{"compound": "VTi4O8", "space_group": "P1", "method": "HSE06", "computed band gap [eV]": 1.2}
{"compound": "HfSeS", "space_group": "C2/m", "method": "r2SCAN+rVV10", "computed band gap [eV]": 0.8}
{"compound": "Li5AsS4Br2", "space_group": "Amm2", "method": "HSE06", "computed band gap [eV]": 3.2}
{"compound": "perite BiPbO2Cl", "method": "HSE06", "computed band gap [eV]": 3.1, "experiment": "optical gap 2.45 eV (at an unstated temperature, by diffuse reflectance, on a powder)"}
{"compound": "AgInSn", "space_group": "Ima2", "method": "HSE06", "computed band gap [eV]": 0.0}
{"compound": "Zn2Fe", "space_group": "Cmcm", "method": "r2SCAN", "computed band gap [eV]": 0.0}
{"compound": "BiGaTeO6", "space_group": "P312", "method": "HSE06", "computed band gap [eV]": 3.6, "experiment": "band gap 3.49 eV (298 K, UV-vis diffuse reflectance)"}
{"compound": "Cr3Mn5O16", "space_group": "Cm", "method": "HSE06", "computed band gap [eV]": 2.0}
{"compound": "KNa2GdI6", "space_group": "C2", "method": "HSE06", "computed band gap [eV]": 4.1}
{"compound": "GdCm(PO4)2", "space_group": "I-4m2", "method": "HSE06", "computed band gap [eV]": 7.0}
{"compound": "VFrTe2", "space_group": "C2/c", "method": "HSE06", "computed band gap [eV]": 0.6}
{"compound": "CeC2O6", "space_group": "I-42d", "method": "r2SCAN", "computed band gap [eV]": 1.4}